SbSeI (space group Pnma) by HSE -> calculated direct band gap 2.11 eV
t-Se by B3LYP (remark: it relaxed far from the starting structure) -> calculated Eg 2.99 eV; vs experiment: band gap 1.8 eV (grey (trigonal))
antifluorite Be2B (space group Fm-3m) by PBE+D3 -> stiffness matrix element C33 277 GPa, stiffness matrix element C44 143 GPa, stiffness matrix element C66 143 GPa
defect stannite In2HgTe4 by r²SCAN+rVV10 -> static dielectric constant κ 14.4; vs experiment: static permittivity 11.06 (defect stannite, single crystal, in the basal plane, 300 K, infrared reflectivity)
TlAgSe2 (space group P-31m) by OFR2 -> cell volume per atom 27.5 Å³ per atom; vs experiment: volume 28.01 Å³/atom (diffraction)
paraelectric SbSI by revPBE+D3 -> cell volume per atom 27.8 Å³ per atom; vs experiment: volume 29.49 Å³/atom (diffraction)
ferroelectric NaNO2 by r²SCAN+D3 -> formation enthalpy -0.97 eV per atom; vs experiment: formation enthalpy -358.7 kJ/mol (298 K)
Pd2HfIn (space group Fm-3m) by r²SCAN -> formation enthalpy -0.73 eV per atom
orthorhombic ScNdO3 (space group Pnma), at the r2SCAN geometry by LC-ωPBE (remark: 4f levels left out) -> calculated direct band gap 11.71 eV; vs experiment: ScNdO3 (Pnma): band gap 5.52 eV (film, ellipsometry)
m-GaTe by revPBE+D3 -> static dielectric constant κ 14.3; vs experiment: static permittivity 9.66 (monoclinic, in the basal plane)
chalcopyrite CuTlSe2 by revTPSS -> unit-cell edge length a 5.893 Å, unit-cell parameter c 11.868 Å; vs experiment: a = 5.844, c = 11.65 Å (chalcopyrite, L.T., 298 K)
SnNb2C MAX phase by HSEsol -> cell volume per atom 15.3 Å³ per atom
monoclinic CuCdSe2O6 (space group P2_1/c) by GGA-PBE -> unit-cell edge length a 7.372 Å, b-axis lattice constant 11.857 Å, unit-cell parameter c 7.428 Å, ∠(a, c) 95.86 deg
orthorhombic ZnSiN2 (space group Pna21), on the r2SCAN structure by DD-RSH-CAM with spin-orbit coupling -> calculated Eg 5.55 eV
cassiterite (SnO2) by r²SCAN -> G_iso 98.4 GPa, orientation-averaged Young's modulus 255 GPa, ν_iso 0.295, stiffness matrix element C11 254 GPa, stiffness matrix element C12 174 GPa, stiffness matrix element C13 152 GPa; vs experiment: shear modulus 101.67 GPa (rutile, 298 K, Hill average from single-crystal constants, ultrasonic pulse), Young's modulus 233 GPa, Poisson's ratio 0.29 (single crystal, Voigt-Reuss-Hill average of ultrasonic elastic constants), C11 262 GPa (single crystal, ultrasonic pulse superposition), C12 177 GPa (single crystal, ultrasonic pulse superposition), C13 155.5 GPa (cassiterite (rutile structure), 298 K)
defect chalcopyrite In2CdTe4 by MS2 -> cell volume per atom 35.4 Å³ per atom; vs experiment: volume 34.10 Å³/atom (diffraction)